Computed values

## rhombohedral In5GaNP4As [No. 146]
r²SCAN results
density: 5.108 g/cm³
mean distance to the nearest neighbour: 2.323 Å
lattice constant a: 6.979 Å
lattice constant c: 19.81 Å
mean distance from In to its nearest neighbour: 2.270 Å
mean distance from Ga to its nearest neighbour: 2.340 Å

## tetragonal ZrTiZn [No. 129]
r²SCAN results
density: 6.239 g/cm³
mean distance to the nearest neighbour: 2.800 Å
lattice constant a: 3.128 Å
lattice constant c: 11.12 Å
mean distance from the Zn site to its 13 nearest neighbours: 2.964 Å

## monoclinic Co2Cu5Ni [No. 10]
GGA-PBEsol results
density: 9.379 g/cm³
mean distance to the nearest neighbour: 2.475 Å
lattice constant a: 4.294 Å
lattice constant b: 2.478 Å
lattice constant c: 8.350 Å
β of the conventional cell: 99.97 °

## tetragonal barium selenate [No. 141]
r²SCAN results
density: 4.373 g/cm³
mean distance to the nearest neighbour: 1.823 Å
lattice constant a: 7.810 Å
lattice constant c: 6.980 Å
mean distance from the Ba site to its 8 nearest neighbours: 2.758 Å

## rhombohedral hafnium ditelluride [No. 166]
r²SCAN+D3(BJ) results
density: 7.568 g/cm³
mean distance to the nearest neighbour: 2.882 Å
lattice constant a: 3.973 Å
lattice constant c: 20.88 Å
mean distance from the Hf site to its 6 nearest neighbours: 2.882 Å

## cubic ordered Cd0.75Zn0.25S [No. 215]
r²SCAN results
density: 4.630 g/cm³
mean distance to the nearest neighbour: 2.425 Å
lattice constant a: 5.753 Å
mean distance from Cd to its 4 nearest neighbours: 2.539 Å

## tetragonal ordered Hg0.5Cd0.5Se0.75Te0.25 [No. 115]
r²SCAN results
density: 6.714 g/cm³
mean distance to the nearest neighbour: 2.693 Å
lattice constant a: 4.436 Å
lattice constant c: 12.45 Å
mean distance from the Cd site to its 4 nearest neighbours: 2.667 Å

## trigonal CoPdAg2In [No. 156]
r²SCAN results
density: 9.036 g/cm³
mean distance to the nearest neighbour: 2.670 Å
lattice constant a: 4.286 Å
lattice constant c: 5.728 Å
mean distance from the Ag site to its 11 nearest neighbours: 2.891 Å

## Y2Na2S2TeSe [Amm2]
r²SCAN results
density: 4.078 g/cm³
mean distance to the nearest neighbour: 2.794 Å
lattice constant a: 4.097 Å
lattice constant b: 9.184 Å
lattice constant c: 10.70 Å
mean distance from Se to its 7 nearest neighbours: 3.039 Å

## MoAu [Pmmn]
r²SCAN results
density: 14.66 g/cm³
mean distance to the nearest neighbour: 2.735 Å
lattice constant a: 3.326 Å
lattice constant b: 3.327 Å
mean distance from the Mo site to its 12 nearest neighbours: 2.897 Å

## rhombohedral ordered Cd0.25Hg0.25Zn0.5S [No. 160]
r²SCAN results
density: 5.275 g/cm³
mean distance to the nearest neighbour: 2.403 Å
lattice constant a: 3.972 Å
lattice constant c: 39.54 Å
mean distance from the S site to its 4 nearest neighbours: 2.449 Å

## tetragonal MnNiCu2 [No. 139]
r²SCAN results
density: 8.468 g/cm³
mean distance to the nearest neighbour: 2.505 Å
lattice constant a: 3.543 Å
lattice constant c: 7.523 Å
mean distance from the Ni site to its 12 nearest neighbours: 2.557 Å

## cubic ordered MgS0.25Se0.75 [No. 221], -1% uniaxial strain along [001]
r²SCAN results
density: 3.882 g/cm³
mean distance to the nearest neighbour: 2.673 Å
shortest distance from Mg to its first shell of neighbours: 2.673 Å
longest distance from Mg to its first shell of neighbours: 2.706 Å
mean transverse strain: 0.236 %

## tetragonal lutetium oxyiodide [No. 129]
r²SCAN+D3(BJ) results
density: 7.764 g/cm³
mean distance to the nearest neighbour: 2.573 Å
lattice constant a: 3.855 Å
lattice constant c: 9.147 Å
mean distance from the Lu site to its 4 nearest neighbours: 2.205 Å
lab value: a = 3.85 Å

## tetragonal AgAuIn2S4 [No. 82]
HSE results
density: 5.614 g/cm³
mean distance to the nearest neighbour: 2.498 Å
lattice constant a: 5.862 Å
lattice constant c: 11.41 Å
mean distance from the Au site to its 4 nearest neighbours: 2.535 Å

## trigonal SrMg2PAs [No. 156]
r²SCAN results
density: 3.340 g/cm³
mean distance to the nearest neighbour: 2.736 Å
lattice constant a: 4.352 Å
lattice constant c: 7.339 Å
mean distance from the Sr site to its 6 nearest neighbours: 3.176 Å